DFT results

DFT-PBE predicts that InGaAsSb [Pmm2] has a volume of 29.7 Å³ per atom.
WC predicts that GaAlAsSb [Pm] has a volume of 26.3 Å³ per atom.
PET-MAD-S 1.6 (machine-learned potential) gives RhPt intermetallic [R-3m, #166] ((0001)-plane biaxial strain: -1.6%) a volume of 14.3 Å³ per atom.
DFT-PBE predicts that CoPt2NiSi4 (cobalt platinum nickel silicide) [Pm, #6] ((001)-plane biaxial strain: +1.5%) has a lattice constant a of 5.454 Å, a lattice constant b of 3.479 Å, a lattice constant c of 5.829 Å, a density of 9.310 g/cm³, a mean distance to the nearest neighbour of 2.333 Å and a shortest distance from Co to its first shell of neighbours of 2.293 Å.
PBEsol+D3 predicts that MgZn2Se3 [P3m1] has a volume of 22.9 Å³ per atom.
In experiments on SiC (phase not stated), the electron mass is 0.6 m_e. GFN1-xTB (tight binding) predicts that 33R-carborundum has a mean electron mass of 0.58 electron masses.
DFT-PBE predicts that MnFePd6 intermetallic [P4/mmm, #123] has an energy of formation of -0.17 eV per atom.
DFT-PBE predicts that Cs5NaSe3 (cesium sodium selenide) [P-62m, #189] has a calculated smallest direct gap of 1.264 eV.
Measurements on BN (hexagonal (h-BN), P63/mmc) find a smallest direct gap of 6.4 eV (film, 300 K, photocurrent spectroscopy). HSE06@PBE gives h-boron nitride a calculated smallest direct gap of 4.835 eV.
DFT (LDA) predicts that NiSiAs [F-43m] has a volume of 14.6 Å³ per atom.
MS2 predicts that CdMn3Te4 (cadmium manganese telluride) [P-3m1, #164] (under an applied pressure of 1.5 GPa) has a net moment of 0.62 μB per atom.
Experiment gives MoTe2 (P63/mmc) a volume of 24.96 Å³/atom (diffraction). PET-OMat-S (machine-learned potential) predicts that MoTe2 [Pa-3] has a volume of 25.5 Å³ per atom.